[r²SCANh] monoclinic BaTaNbO₆ (#7): volume = 13.8 Å³ per atom
[r2SCAN] orthorhombic TlBi₃O₄Br₂ (#38): volume = 21.3 Å³ per atom
[r2SCAN] rhombohedral MgAg₇ (#166): volume = 17.5 Å³ per atom
[r2SCAN] tetragonal LiZrPt₂ (#123): volume = 16.1 Å³ per atom
[r2SCAN] tetragonal RbZnAlP₂ (#119): volume = 22.9 Å³ per atom
[r²SCAN+rVV10] 1201-type TlSr₂CuO₅: volume = 13.4 Å³ per atom
[r2SCAN] tetragonal LuRh₂Sn (#139): volume = 17.4 Å³ per atom
[r²SCAN+rVV10] monoclinic ZrICl (#6): volume = 28.0 Å³ per atom
[r²SCAN+rVV10] rhombohedral Cs₂Pb₂O₃ (#160): volume = 28.0 Å³ per atom
[r²SCAN+rVV10] tetragonal YOs₂Si₂ (#139): volume = 16.6 Å³ per atom
[r2SCAN] Na2BeSb (R-3m): volume = 32.7 Å³ per atom
[r2SCAN] CrVO4-type gallium phosphate: volume = 10.3 Å³ per atom; vs measured: GaPO4 (P3121): volume 12.74 Å³/atom (293 K, diffraction)
[r2SCAN] monoclinic Ge₃TeI₂Br₂ (#5): volume = 33.5 Å³ per atom
[r2SCAN] Nb2O5 (C2): volume = 13.8 Å³ per atom; vs measured: Nb2O5 (C2/c): volume 11.91 Å³/atom (diffraction)
[r2SCAN] tetragonal KAgCdAs₄ (#119): volume = 27.8 Å³ per atom
[r2SCAN] cubic Li₂SiCl₆ (#225): volume = 22.5 Å³ per atom
[r2SCAN] orthorhombic lead titanate (#38): volume = 12.6 Å³ per atom; vs measured: PbTiO3 (P4mm): volume 12.66 Å³/atom (90 K, diffraction)
[r2SCAN] CaNdAlO4 (I4mm): volume = 11.7 Å³ per atom
[r²SCAN+rVV10] hexagonal In₂MoS₂ (#187): volume = 21.2 Å³ per atom
[r²SCAN+D4] triclinic C₃HSe (#2): volume = 13.4 Å³ per atom
[r2SCAN] cubic LiPdBe₂ (#216): volume = 10.6 Å³ per atom
[PBE] CaCdN (P4/nmm): volume = 18.0 Å³ per atom
[r2SCAN] tetragonal TiNbAu (#129): volume = 17.2 Å³ per atom
[r2SCAN] α-PbO2-type magnesium fluoride: volume = 10.7 Å³ per atom; vs measured: MgF2 (P42/mnm): volume 10.88 Å³/atom (diffraction)